First-principles data

Measurements on KAuS (Cmcm) find a volume of 26.89 Å³/atom (diffraction). When KAuS in Cmcm is calculated with PET-OMAD-S (machine-learned potential), the volume is 27 Å³/atom.

When the (112̄0) facet of ordered Sn₀.₅Ge₀.₂₅Si₀.₂₅ in R3m, no. 160 (H-passivated thin film, t = 4.3 Å) is calculated with PBE+D3, the CBM depth below vacuum is 3.0 eV.

When CdZn2SeTe2 in P3m1 is calculated with DFT-PBEsol, the elastic constant C33 is 94.47 GPa, the elastic constant C44 is 17.53 GPa, the Poisson's ratio ν_H in the Hill approximation is 0.322, the polycrystalline longitudinal sound velocity is 3.655 km s⁻¹, the aggregate shear-wave velocity V_S is 1.875 km s⁻¹ and the Debye temperature Θ_D from the average sound velocity is 206.3 K.

When Sr2ZrTiO6 in Fm-3m is calculated with HSEsol, the computed band-gap energy is 4.0 eV.

When zirconium dodecaboride (ZrB₁₂) in Fm3̄m, no. 225 is calculated with DFT-PBE, the average DOS within approximately ±0.4 eV of the Fermi level is 0.100 states/eV per atom.

When the (110) facet of NiCoSi₂ in Pmm2, no. 25 (8.6 Å thin film) is calculated with DFT (r2SCAN), the average DOS within approximately ±0.2 eV of the Fermi level is 0.465 states/eV per atom, the spin polarization P close to the Fermi level is -23.12 % and the largest single-site spin moment (m_max) is 0.615 Bohr magnetons.

We ran revPBE on ordered Ga₀.₄Al₀.₆P₀.₈As₀.₂ in Cm, no. 8 and found that its computed band-gap energy is 1.6 eV.

When the (111) facet of bcc iron (8.1 Å thin film) is calculated with DFT-PBE, the total magnetic moment per atom is 2.3 Bohr magnetons per atom.

Measurements on bulk InSb (sphalerite, F-43m) find a band gap of 0.17 eV (300 K, direct). When the (110) facet of indium antimonide-I (18.2 Å thin film) is calculated with DFT (LDA), the computed band-gap energy is 0.3 eV.

We ran DFT-PBEsol on a neutral Te-on-Se antisite in Mn3SeTe2 in P-3m1 (24-atom cell) and found that its average nearest-neighbor outward relaxation at the defect site is 0.134 Å and its largest displacement magnitude among host-lattice atoms is 0.134 Å.

When the point defect C_P in Ga₃PAs₂ in P3m1, no. 156 (1-in-4 replacement) is calculated with DFT-PBEsol, the unit-cell edge length a is 3.882 Å, the cell parameter along the c axis is 9.616 Å, the average nearest-neighbor distance at the 4-coordinate dopant site is 2.044 Å and the relative change in mean atomic volume is -4.055 %.

We ran WC on Ge₂SiN₄ in I4̄2d, no. 122 and found that its computed largest gap near E_F is 2.578 eV and its computed E_LUMO − E_HOMO is 2.578 eV.

We ran DFT-PBEsol on Al₃Ga₃P₂As₄ in P3m1, no. 156 and found that its formation energy per atom is -0.4 eV/atom.

When the (112̄0) facet of Cs₃HBr₂ in P6̄m2, no. 187 (7.3 Å thin film) is calculated with HSE06@PBE, the computed band-gap energy is 3.1 eV.

We ran PW91 on the (010) facet of ordered Sb₂S₁.₅Te₁.₅ in C2/m, no. 12 (6.1 Å thin film) (remark: doubtful: it includes the strain energy of another functional's geometry) and found that its surface energy γ is 0.4 J/m^2.

When cadmium diarsenide (CdAs₂) in I4₁22, no. 98 is calculated with PET-OMat-S+D3(BJ) (machine-learned potential), the Hill-averaged shear modulus G_H is 17.47 GPa, the VRH-averaged elastic modulus E is 45.87 GPa, the elastic constant C11 is 43.34 GPa, the elastic constant C12 is 34.30 GPa, the elastic constant C13 is 36.34 GPa and the elastic constant C33 is 86.63 GPa.